Simulation summary

* zirconium diselenide (space group P3̄m1, no. 164): HSE06+SOC calculated bandgap 0.5 eV; vs experiment: band gap = 1.1 eV (1T)
* AuCl, sheet: SCAN (remark: doubtful: the differences between the cells may be largely numerical noise or rounding) electron effective mass m* 3.05 m0
* Al6Ga2P7N (space group Cm), +1.5% shear strain between [001] and [010]: DFT (PBE) E(ε) − E(0) 0.563 meV per atom, shearing stress 0.624 GPa
* rock-salt ferrous oxide, +2.4% biaxial strain in (111), no Poisson relaxation: DFT (PBEsol) mean distance to the closest neighbouring atom 2.155 Å, distance from iron to the closest atom in its first coordination shell 2.155 Å, longest Fe bond length in the first coordination shell 2.155 Å
* Mn₂PI (space group P6̄m2, no. 187): PBE+D2 (remark: not the ground state) near-Fermi-level density of states (DOS, window half-width ≈ 0.2 eV) 0.885 states/eV per atom, mean Fermi velocity ⟨vF⟩ 2.958 10⁵ m/s, spin polarisation in the vicinity of the Fermi level -28.31 %, largest on-site spin moment 2.907 μB
* Cu₇Al₂Ga₂ (space group P6̄m2, no. 187), +3% uniaxial deformation along [11̄00]: PET-MAD-S 1.6 (machine-learned potential) atomic volume 13 Å³/atom
* titania (space group Fd3̄m, no. 227), at a pressure of 4.5 GPa: HSE06 hybrid DFT calculated direct gap Eg,dir 4.854 eV; vs experiment: TiO2 (anatase, I41/amd) at ambient pressure: smallest direct gap = 3.98 eV (experiment quoted from earlier work)
* tungsten dioxide, 2D slab: DFT (PBE) CBM depth below vacuum 5.1 eV
* vanadium disulfide (space group Pa3̄, no. 205), (001) biaxial strain, ε = -1%: CHGNet 0.3.0 (machine-learned potential) atomic volume 16 Å³/atom
* Pt₃Pd₃GeSi₂ (space group Amm2, no. 38), +2.4% biaxial strain in (001), no Poisson relaxation: revPBE near-Fermi-level density of states (DOS, window half-width ≈ 0.2 eV) 0.208 states/eV per atom
* Cr₂OSe (space group R3̄m, no. 166): DFT (PBEsol) net magnetic moment μ 1.9 μB per atom
* zinc-blende GaN (space group F-43m): DFT (PBEsol) total energy per atom referenced to the wurtzite (B4) structure 5.91 meV per atom
* TiHf₂NbC₄ (space group C2/m, no. 12), (100) biaxial strain, ε = +1.6%: r2SCAN+rVV10 near-Fermi-level density of states (DOS, window half-width ≈ 0.2 eV) 0.218 states/eV per atom
* YIn₃N₄ (space group Pm3̄m, no. 221): DFT-LDA vL (polycrystal) 6.409 km s⁻¹, polycrystalline transverse sound velocity 3.736 km s⁻¹, Debye characteristic temperature from elastic data 526.2 K
* PbGeO₄ (space group Cmmm, no. 65): DFT (PBEsol) atomic volume 12 Å³/atom
* 8H-zinc sulphide (space group P6₃mc, no. 186), +1% uniaxial deformation along [0001]: DFT (PBE) atomic volume 20 Å³/atom; vs experiment: unstrained ZnS (8-layer polytype, P63mc): volume = 19.71 Å³/atom (diffraction)